compound & symmetry & method & calculated band gap [eV] & lab value \\
\hline
Ba$_5$V$_2$O$_4$S$_8$ & Cmce, no. 64 & DFT-HSE06 & 2.13 & - \\
LaNiPdP$_2$ & P4/nmm, no. 129 & DFT-r2SCAN & 0.00 & - \\
AlGeI & Cmcm, no. 63 & DFT-HSE06 & 0.99 & - \\
CaLa$_2$HfP$_4$ & P2/m, no. 10 & DFT-HSE06 & 0.00 & - \\
Ca4IrGa12 & Im-3m & DFT-r2SCAN & 0.00 & - \\
Sr$_2$InRhO$_6$ & Fm$\bar{3}$m, no. 225 & DFT-HSE06 & 1.22 & - \\
WC-type ZrS & - & DFT-HSE06 & 0.00 & ZrS (NaCl type, Fm-3m): band gap 0 eV (a metal, no gap) \\
BaInIrO$_6$ & P312, no. 149 & DFT-HSE06 & 0.94 & - \\
Sr2Fe2O5 & Pbcm & r²SCAN+U & 2.27 & Sr2Fe2O5 (Ima2): band gap 2.0 eV (film, optical transmission edge) \\
BaCeCuSe3 & Cmcm & r²SCAN+rVV10 & 0.45 & - \\
C24H22CuN4O10S2 & P-1 & DFT-HSE06 & 3.32 & - \\
LiNiCl$_4$ & P$\bar{1}$, no. 2 & DFT-HSE06 & 1.47 & - \\
ThFe$_4$P$_{12}$ & Im$\bar{3}$, no. 204 & DFT-HSE06 & 1.08 & - \\
Sc3IrZn2 & Cmmm & DFT-r2SCAN & 0.00 & - \\
CsAgZrSe$_2$S & P2$_1$/m, no. 11 & DFT-HSE06 & 1.63 & - \\
Ir5B4 & P63/mmc & DFT-r2SCAN & 0.00 & - \\